Computed values

AlInO3 in R3c, no. 161, (11-20)-oriented surface, t_film = 10.3 Å by DFT (LDA) => E_vac − E_VBM 6.96 eV
ZnGeN2 in R3m, no. 160, (11-20)-oriented surface, t_film = 6.4 Å by DFT (LDA) => E_vac − E_VBM 5.90 eV
B2PN, nanosheet by DFT (LDA) => E_vac − E_VBM 4.98 eV
AlBN2 in P3m1, no. 156, (11-20)-oriented surface, t_film = 5.7 Å by DFT-PBE => E_vac − E_VBM 5.25 eV
A-type La2O3, (0001)-oriented surface, t_film = 6.0 Å by WC => E_vac − E_VBM 5.47 eV
TeSe in C2, no. 5, (100)-oriented surface, t_film = 11.1 Å by DFT-PBE => E_vac − E_VBM 5.29 eV
B1 NaCl, (110)-oriented surface, t_film = 21.8 Å by HSEsol => E_vac − E_VBM 7.26 eV [measured: NaCl (Fm-3m): ionisation energy 8.54 eV (photoelectric threshold)]
LiNbO3, slab model of the (10-11) surface, film thickness ~9 Å by DFT-PBE => E_vac − E_VBM 7.32 eV
ordered Mg0.5Cd0.5Te in P3m1, no. 156, (11-20)-oriented surface, t_film = 4.6 Å by HSE06@PBE => E_vac − E_VBM 6.28 eV
GaAlTe2, neutral Al-on-Ga antisite in a sheet, under -0.8% of biaxial strain in its plane, 36-atom cell by DFT-PBEsol (remark: doubtful) => E_vac − E_VBM 5.47 eV
TlCl in Fm-3m, (001) surface, 13.1 Å film by DFT-PBEsol => E_vac − E_VBM 5.59 eV
zinc-blende GaP in F-43m, no. 216, (110)-oriented surface, t_film = 9.6 Å by PBE+D3(BJ) => E_vac − E_VBM 5.33 eV [measured: ionisation energy 6.01 eV ((110) face)]
BaCdPF in P4/nmm, no. 129, (100)-oriented surface, t_film = 6.4 Å by BLYP => E_vac − E_VBM 3.19 eV
TiSnO4 in I-4m2, no. 119, (100)-oriented surface, t_film = 5.7 Å by DFT-PBE => E_vac − E_VBM 6.29 eV
CuPt-ordered In0.5Ga0.5As, (11-20)-oriented surface, t_film = 4.2 Å by HSEsol => E_vac − E_VBM 5.65 eV
MgGeO3 in C2/m, no. 12, (100)-oriented surface, t_film = 5.3 Å by DFT (LDA) => E_vac − E_VBM 6.57 eV
In3Se2S in Cm, no. 8, nanosheet, number of layers: 1 by PBE+D3(BJ) (remark: doubtful) => E_vac − E_VBM 6.05 eV
B1 NaH, (110)-oriented surface, t_film = 6.8 Å by DFT-PBEsol => E_vac − E_VBM 4.19 eV
Bi2O2Se in I4/mmm, no. 139, (101)-oriented surface, t_film = 7.5 Å by DFT (LDA) => E_vac − E_VBM 4.82 eV [measured: Bi2O2Se (I4/mmm): ionisation energy 5.1 eV (n-type, valence band level)]
ordered InSe0.5S0.5 in P63mc, no. 186, nanosheet, thickness of 3 layers by HSE06@PBE (remark: doubtful) => E_vac − E_VBM 6.39 eV
AlGaPAs in Pmc21, no. 26, (010)-oriented surface, t_film = 6.8 Å by PBEsol+D3 => E_vac − E_VBM 5.18 eV
LiCuClBr in P3m1, no. 156, (11-20)-oriented surface, t_film = 7.8 Å by DFT-PBEsol => E_vac − E_VBM 5.32 eV
CuZnO2 in Pmma, no. 51, (110)-oriented surface, t_film = 7.9 Å by r2SCAN+D3(BJ)-ATM => E_vac − E_VBM 4.68 eV
La3SiI5 in P-1, no. 2, (001)-oriented surface, t_film = 9.1 Å by DFT-HSE06 => E_vac − E_VBM 4.28 eV